DFT results

Calculations on CdZn3O4 (P3m1) with RPBE yield a computed widest gap near the Fermi level of 0.408 eV and a computed gap between filled and empty levels of 0.408 eV. As measured, CdZn3O4 (alloy, P63mc) has a band gap of 2.46 eV (film, near-band-edge luminescence).
With PBEsol, we obtain for a neutral Y-on-Sc antisite defect (YSc) (site 2 of 3) in YSc3InN5 (#160) (simulation box of 30 atoms) a computed widest gap near the Fermi level of 0.416 eV and a computed gap between filled and empty levels of 0.416 eV.
Calculations on a neutral La-on-Y antisite defect (LaY) (site 1 of 3) in La2Y3LuO9 (#8) (simulation box of 30 atoms) with LAK yield a computed widest gap near the Fermi level of 4.268 eV and a computed gap between filled and empty levels of 4.268 eV.
Calculations on Cd8SSeTe6 (#25) with HSE06@PBE yield a computed widest gap near the Fermi level of 1.118 eV and a computed gap between filled and empty levels of 1.118 eV.
Calculations on a neutral Te-on-S antisite defect (TeS) (site 2 of 3) in W2Mo2S3Te5 (#6) (simulation box of 24 atoms) with vdW-DF-cx yield a computed widest gap near the Fermi level of 0.385 eV and a computed gap between filled and empty levels of 0.385 eV.
With PBE0@PBE, we obtain for a neutral In-on-Ga antisite defect (InGa) (site 3 of 4) in InGa4N5 (#160) (simulation box of 30 atoms) a computed widest gap near the Fermi level of 2.219 eV and a computed gap between filled and empty levels of 2.219 eV. When In0.20Ga0.80N (alloy, P63mc) is measured, the band gap is 2.4 eV (film, 298 K, n-type, corrected for Fermi energy using interpolated electron mass, resonant Raman scattering).
With HSE06@PBE, we obtain for the neutral S self-interstitial (S_{i}) in W2SSe3 (#156) (simulation box of 24 atoms) a computed widest gap near the Fermi level of 0.961 eV and a computed gap between filled and empty levels of 0.961 eV.
With MS2, we obtain for NaMg4LaBi4 (P2/m) a computed widest gap near the Fermi level of 0.473 eV and a computed gap between filled and empty levels of 0.473 eV.
Calculations on a neutral F interstitial in GeSi2N4 (Imma) (28-atom cell) with PBEsol yield a computed widest gap near the Fermi level of 1.810 eV and a computed gap between filled and empty levels of 0.000 eV.
With PBE, we obtain for a neutral vacant Zn site (VZn) (next to 3 S and 1 Se) in Zn2SSe (#160) (simulation box of 28 atoms) (remark: doubtful: the moment doesn't fit the electron count, so bands are partly filled on this k-mesh) a computed widest gap near the Fermi level of 1.657 eV and a computed gap between filled and empty levels of 0.000 eV.
Calculations on a sheet of MoTe2 with HSE06 yield a computed widest gap near the Fermi level of 1.473 eV and a computed gap between filled and empty levels of 1.473 eV.
Calculations on a neutral B-on-P antisite defect (BP) in B6P (boron subphosphide) (#166) (simulation box of 28 atoms) with PBEsol (remark: doubtful: the moment doesn't fit the electron count, so bands are partly filled on this k-mesh) yield a computed widest gap near the Fermi level of 2.250 eV and a computed gap between filled and empty levels of 0.000 eV. In the lab, undoped B6P (boron carbide type, R-3m) shows a band gap of 3.3 eV (300 K, indirect, E perpendicular to c, optical absorption).
With PBE0, we obtain for a neutral Ga vacancy in GaAlN2 (P4/mmm) (under +0.8% of biaxial strain in the (001) plane, 32-atom cell) (remark: doubtful: the moment doesn't fit the electron count, so bands are partly filled on this k-mesh) a computed widest gap near the Fermi level of 2.018 eV, a computed gap between filled and empty levels of 0.000 eV, a net spin moment of the cell of 1.749 μB and a largest spin moment on one atom of 0.132 μB.
With vdW-DF2, we obtain for Bi substituting for Ge (site 2 of 2) in Ge3SiO8 (C2) (8.33% Bi) a computed widest gap near the Fermi level of 2.093 eV and a computed gap between filled and empty levels of 0.503 eV.
With r2SCAN, we obtain for Mg substituting for Sc (MgSc) in ScGaAlInO6 (#146) (1 of 4 replaced) a computed widest gap near the Fermi level of 3.915 eV and a computed gap between filled and empty levels of 0.000 eV.
With SCAN, we obtain for MgSiN2 (magnesium silicon nitride) (#156) a computed widest gap near the Fermi level of 1.997 eV and a computed gap between filled and empty levels of 1.997 eV. When MgSiN2 (Pna21) is measured, the band gap is 5.6 eV (X-ray emission and absorption).
With LDA, we obtain for a neutral vacant O site (VO) (site 1 of 4) in ZrTiO4 (zirconium titanate) (#7) (simulation box of 24 atoms) a computed widest gap near the Fermi level of 2.545 eV and a computed gap between filled and empty levels of 0.347 eV. In experiments on undoped ZrTiO4 (alloy, Pbcn), the band gap is 3.65 eV (diffuse reflectance at room temperature).
With SCAN, we obtain for Bi substituting for Mg (BiMg) in MgCdZnO3 (#156) (doped at 1 in 4, biaxially strained by -1% in the (0001) plane) a computed widest gap near the Fermi level of 0.279 eV and a computed gap between filled and empty levels of 0.000 eV.
With LAK, we obtain for a neutral Hf-on-Zr antisite (site 1 of 2) in HfZr3O8 (Pmm2) (24-atom cell) a computed widest gap near the Fermi level of 4.896 eV and a computed gap between filled and empty levels of 4.896 eV.
Calculations on As substituting for S (AsS) (site 1 of 4) in Ba2SnS4 (#14) (1 of 16 replaced) with HSE06@PBE (remark: doubtful) yield a computed widest gap near the Fermi level of 1.343 eV.
Calculations on a two-dimensional (2D) nanosheet of Ga8Se7S with HSE06@PBE yield a computed widest gap near the Fermi level of 2.962 eV and a computed gap between filled and empty levels of 2.962 eV.
Calculations on a neutral O vacancy (site 4 of 6) in Hf2ZrMoO8 (Amm2) (24-atom cell) with PBE0@PBE (remark: doubtful: the step to a band edge, which was taken from another method's bands, may not hold here) yield a computed widest gap near the Fermi level of 2.409 eV and a computed gap between filled and empty levels of 2.409 eV.
With rev-vdW-DF2, we obtain for As substituting for S (AsS) (site 3 of 5) in WMo3S5Se3 (#6) (1 of 10 replaced) a computed widest gap near the Fermi level of 0.636 eV and a computed gap between filled and empty levels of 0.000 eV.
Calculations on Ga substituting for Ti in HfTiO4 (P21212) (1 in 4) with LDA+U yield a computed widest gap near the Fermi level of 2.942 eV and a computed gap between filled and empty levels of 0.000 eV. Experiment gives HfTiO4 (orthorhombic, Pbcn) an optical gap of 3.42 eV (nanostructure, nanocrystalline sputtered film, allowed indirect transition, optical transmission).
Calculations on a neutral Na-on-Ag antisite defect (NaAg) (next to 6 Cl) in Ag2Na2Cl3Br (#25) (+2.4% biaxial strain in the (001) plane of the ordered structure, 32-atom supercell) with HSE06@PBE yield a computed widest gap near the Fermi level of 3.716 eV and a computed gap between filled and empty levels of 3.716 eV.
Calculations on a neutral Se-on-Te antisite in Cd2SeTe (R3m) (under -1.2% of biaxial strain in the (0001) plane ({111} on the underlying cubic axes), 28-atom cell) with HSE06+D3(BJ) yield a computed widest gap near the Fermi level of 1.098 eV and a computed gap between filled and empty levels of 1.098 eV.
Calculations on In substituting for Si (InSi) in 3C-silicon carbide (#216) (1 of 16 replaced) with HSE06+D3(BJ) yield a computed widest gap near the Fermi level of 1.915 eV, a computed gap between filled and empty levels of 0.000 eV and a largest spin moment on one atom of 0.077 μB. As measured, undoped SiC (3C, F-43m) has a band gap of 2.2 eV (298 K).
Calculations on Sr substituting for K (SrK) in KRbH2 (#123) (1 of 8 replaced) with PBEsol yield a computed widest gap near the Fermi level of 2.334 eV and a computed gap between filled and empty levels of 0.000 eV.
With LDA, we obtain for the neutral O self-interstitial (O_{i}) in Li6GeMoO8 (#3) (simulation box of 32 atoms) a computed widest gap near the Fermi level of 1.166 eV and a computed gap between filled and empty levels of 1.166 eV.
Calculations on Ge substituting for Sb (GeSb) in YPtSb (yttrium platinum antimonide) (#216) (25% Ge substitution) with AM05 yield a computed widest gap near the Fermi level of 0.608 eV and a computed gap between filled and empty levels of 0.000 eV. Experimentally, undoped YPtSb (F-43m) has a band gap of 0.16 eV (high-temperature resistivity).
Calculations on Cu2AlGaO4 (#164) with PBE yield a computed widest gap near the Fermi level of 1.200 eV and a computed gap between filled and empty levels of 1.200 eV. When CuAl0.5Ga0.5O2 (alloy, R-3m) is measured, the band gap is 2.84 eV (optical absorption).
Calculations on a neutral Bi vacancy in Bi2GeO5 (Cmc21) (32-atom cell) with r2SCAN+rVV10 yield a computed widest gap near the Fermi level of 2.256 eV and a computed gap between filled and empty levels of 0.278 eV. Experimentally, Bi2GeO5 (orthorhombic, Cmc21) has an optical gap of 3.35 eV (powder, nanostructure, from absorption edge near 370 nm, nanosheet microflowers, UV-vis diffuse reflectance).